DFT results

crystal & space group & case & theory & remark & result & lab value \\
\hline
In6Te2Se3S & Cm & -1.5% biaxial strain in the (010) plane & PBE+D3(BJ) & - & average volume per atom 30.3 A^3/atom & - \\
elemental silver & - & - & PET-OMat-S (machine-learned potential) & - & bulk modulus 87 GPa & bulk modulus 104 GPa (single crystal, 300 K, ultrasonic pulse-echo) \\
PbSi$_{3}$CGe$_{3}$ & Pmm2, #25 & - & PET-OMAD-S (machine-learned potential) & - & average volume per atom 19.4 A^3/atom & - \\
V$_{4}$Co$_{3}$AgO$_{12}$ & C2/m, #12 & - & PBE+U & - & lattice constant a 10.35 Å; b 7.574 Å; length of lattice vector c 7.325 Å; β (conventional cell) 134.2 deg & - \\
Na$_{4}$Br$_{3}$Cl & Pm$\bar{3}$m, #221 & - & BLYP & - & average volume per atom 27.9 A^3/atom & - \\
α-iron(III) oxide & R$\bar{3}$c, #167 & - & r²SCAN & doubtful: the run may have ended in a false, metastable or unconverged electronic or spin state & lattice constant a 5.041 Å; length of lattice vector c 13.73 Å; density ρ 5.266 g/cc; mean nearest-neighbour (NN) spacing 1.920 Å & a = 5.03, c = 13.75 Å (diffraction), density 5.3 g/cm³ (native mineral) \\
Ni$_{2}$GeSi & P2$_{1}$/m, #11 & - & GGA-PBEsol & - & minimum first-shell distance around Ge 2.328 Å; d$_{max}$ from Ge to its first coordination shell 2.772 Å & - \\
SnGePb$_{4}$ & P3m1, #156 & - & LAK & - & formation energy from the elements 0.13 eV per atom & - \\
BaPCl & Cc, #9 & -1% biaxial strain parallel to (001) & PET-OMAD-S (machine-learned potential) & - & ΔE vs. the undeformed cell 0.850 meV per atom; direction-averaged in-plane stress σ$_{ip}$ (positive for tension) -0.466 GPa & - \\
zirconium orthosilicate & F$\bar{4}$3m, #216 & with the lattice vectors of GeSiO$_{4}$ & SevenNet-l3i5 (machine-learned potential) & without LO-TO splitting & ω$_{max}$(Γ) 1377 cm^-1 & unstrained ZrSiO4 (zircon, tetragonal, I41/amd): highest zone-centre phonon 1008 cm⁻¹ (Raman spectroscopy) \\
PbGa$_{4}$ & P4/nbm, #125 & - & MACE-MPA-0 (machine-learned potential) & - & single-crystal elastic constant C44 2.62 GPa & - \\
TiNbO$_{4}$ & Cmmm, #65 & - & SevenNet-0 (machine-learned potential) & - & energy per atom referenced to the I41/a structure -66.68 meV per atom & - \\
SiGe & R$\bar{3}$m, #166 & - & GGA-PBEsol & - & average volume per atom 21.5 A^3/atom & - \\
Bi$_{4}$TeSe & P$\bar{3}$m1, #164 & - & SevenNet-0 (machine-learned potential) & - & formation energy from the elements -0.18 eV per atom & - \\
CdZnO$_{2}$ & P3m1, #156 & - & GGA-PBE & - & lattice constant a 3.414 Å; length of lattice vector c 17.16 Å; density ρ 6.032 g/cc; mean nearest-neighbour (NN) spacing 2.057 Å; minimum first-shell distance around O 1.965 Å; d$_{max}$ from O to its first coordination shell 2.219 Å & - \\
PdNiGe$_{2}$ & Pmn2$_{1}$, #31 & ε_[001] = +4.5%, uniaxial & MACE-MPA-0 (machine-learned potential) & - & average volume per atom 15.3 A^3/atom & - \\
β-silicon nitride & P6$_{3}$/m, #176 & -0.8% biaxial strain parallel to (0001) & MACE-MPA-0 (machine-learned potential) & - & ΔE vs. the undeformed cell 2.266 meV per atom; direction-averaged in-plane stress σ$_{ip}$ (positive for tension) -4.324 GPa & - \\
Ag3Co3Sn2 & P4mm & - & SevenNet-0 (machine-learned potential) & without LO-TO splitting & ω$_{max}$(Γ) 189 cm^-1 & - \\
CdHgZn2Te4 & R3m & +2.25% biaxial strain in the (0001) plane, other dimensions held & PET-OMAD-S (machine-learned potential) & - & ΔE vs. the undeformed cell 9.279 meV per atom; direction-averaged in-plane stress σ$_{ip}$ (positive for tension) 2.011 GPa & - \\
Ti$_{3}$CoSi$_{4}$ & Pmmm, #47 & at a pressure of 16 GPa & RPBE & - & density of states within about 0.2 eV of the Fermi energy 0.763 states/eV per atom; spin polarization P close to the Fermi level -18.92 %; largest atomic spin magnetic moment 0.657 Bohr magnetons & - \\
scheelite-type potassium perruthenate & - & - & GGA-PBE & - & largest atomic spin magnetic moment 0.366 Bohr magnetons & ordered moment 0.57 μB (for Ru, estimated from a single weak magnetic reflection, at 3.5 K, by neutron diffraction, on a powder) \\
TiTa$_{3}$Co$_{8}$ & P3m1, #156 & ε_[0001] = +1.5%, uniaxial & EAM (force field) & - & average volume per atom 13.1 A^3/atom & - \\
HfZrN$_{2}$ & P3m1, #156 & at a pressure of 3 GPa & MACE-MPA-0 (machine-learned potential) & - & average volume per atom 11.8 A^3/atom & - \\
silicon dioxide & I4$_{1}$/amd, #141 & - & WC & - & calculated energy band gap 5.85 eV & SiO2 (quartz, P3121): band gap 9.0 eV (approximate) \\
CuAu-ordered Ga$_{2}$PAs & - & +0.5% biaxial strain parallel to (001) & r²SCAN+rVV10 & - & average volume per atom 21.4 A^3/atom & - \\
Mn3FeSi4 & R3 & - & LDA & - & density of states within about 0.2 eV of the Fermi energy 1.018 states/eV per atom & - \\
HfZr$_{2}$TiO$_{8}$ & P2/m, #10 & +2% biaxial strain parallel to (001) & r²SCAN & - & d$_{max}$ from Hf to its first coordination shell 2.097 Å; out-of-plane strain normal to (001) -2.470 % & - \\
L10 NiZn & - & ε_[110] = -1%, uniaxial & optB88-vdW & - & average volume per atom 12.1 A^3/atom & unstrained NiZn (P4/mmm): volume 12.19 Å³/atom (diffraction) \\
Pb$_{4}$SnTe$_{5}$ & I4/mmm, #139 & - & GGA-PBE & - & bulk modulus 39 GPa & - \\
B2 NiAl & Pm-3m & at 2 GPa & PET-OMat-S (machine-learned potential) & - & average volume per atom 11.9 A^3/atom & NiAl (Pm-3m) at ambient pressure: volume 11.96 Å³/atom (diffraction) \\
WIrO$_{6}$ & P4/mmm, #123 & -0.5% biaxial strain parallel to (100) & PET-MAD-S 1.6 (machine-learned potential) & - & ΔE vs. the undeformed cell 0.878 meV per atom; direction-averaged in-plane stress σ$_{ip}$ (positive for tension) -2.065 GPa & - \\
trigonal antimony triiodide & - & - & HSE06@PBE & - & calculated smallest direct gap 2.587 eV & band gap 2.3 eV \\